YB2C2 [P4/mbm]; r2SCAN+rVV10; shear modulus μ: 133 GPa; elastic modulus: 324 GPa [expt.: shear modulus 87 GPa (polycrystal), Young's modulus 207 GPa (polycrystal)]
Co4Si [P-1]; DFT-r2SCAN; shear modulus μ: 69 GPa; elastic modulus: 186 GPa
Ta3SeI7 [P63mc]; r2SCAN+rVV10; shear modulus μ: 20 GPa; elastic modulus: 49 GPa
Sr2CuAl7 [P4mm]; DFT-r2SCAN; shear modulus μ: 44 GPa; elastic modulus: 107 GPa
Nd2ThSi4 [Immm]; DFT-r2SCAN; shear modulus μ: 57 GPa; elastic modulus: 143 GPa
BaCu2Zn3 [P6/mmm]; r2SCAN+rVV10; shear modulus μ: 25 GPa; elastic modulus: 67 GPa
Fe13Pt3 [Pm-3m]; DFT-r2SCAN; shear modulus μ: 74 GPa; elastic modulus: 197 GPa
TaW7Se16 [P-6m2]; r2SCAN+rVV10; shear modulus μ: 38 GPa; elastic modulus: 91 GPa
V3AsTe3 [P63/m]; DFT-r2SCAN; shear modulus μ: 38 GPa; elastic modulus: 88 GPa
Nd3CuGe2 [Pnma]; DFT-r2SCAN; shear modulus μ: 42 GPa; elastic modulus: 105 GPa
Ni5Ir [C2/m]; DFT-PBEsol; shear modulus μ: 108 GPa; elastic modulus: 283 GPa
Pr2CuGa3 [P3m1]; DFT-PBEsol; shear modulus μ: 40 GPa; elastic modulus: 102 GPa